When RuMoSi4C6 (space group P3m1) is calculated with LDA, the density of states within about 0.4 eV of the Fermi level is 0.288 states/eV per atom.
We ran HSE06 on Cd5STe4 (space group R3m) (+1.6% uniaxial strain along [1-100]) (remark: without LO-TO splitting) and found that its top optical phonon is 268 cm⁻¹.
When CrAg8 (space group I4/mmm) is calculated with HSE06, the volume is 17.7 Å³ per atom.
When Nb4InC2Te (space group P-6m2) is calculated with r2SCAN, the resistivity from phonons at 300 K (in the basal plane) is 37.56 μΩ cm, the resistivity from phonons at 300 K (along c) is 130.6 μΩ cm, the electron-phonon coupling constant λ is 0.759 and the electrons' mean free path at 300 K is 2.949 nm.
When wurtzite ZnO (space group P63mc) (-1.2% biaxial strain in the (10-10) plane) is calculated with MACE-MPA-0 (machine-learned potential), the lowest optical phonon at the zone centre (negative if imaginary) is 91.45 cm⁻¹.
When Y4S4TeSe (space group C2/m) is calculated with r²SCAN+rVV10 (remark: doubtful: it includes the strain energy of another functional's geometry), the energy of formation is -2.29 eV per atom.
We ran r2SCAN on MgAg2SiSe4 (space group I-42m) and found that its highest zone-centre vibration of the computed cell is 411.3 cm⁻¹.
When CsIrS2 (space group P-3m1) is calculated with HSE06, the calculated band gap is 2.23 eV.
We ran HSE06 on K2ThSnS4 (space group P2/m) and found that its calculated smallest direct gap is 2.263 eV.
When AgZn2Al (space group I-4m2) is calculated with PBEsol, the bulk modulus is 95 GPa.
We ran HSE06 on fluorite-type platinum dialuminide (space group Fm-3m) and found that its volume is 17.2 Å³ per atom. In the lab, it shows a volume of 17.20 Å³/atom (diffraction).
When Ta2HfW3 (space group Cmmm) is calculated with r2SCAN, the resistivity at 300 K is 15.9 μΩ cm.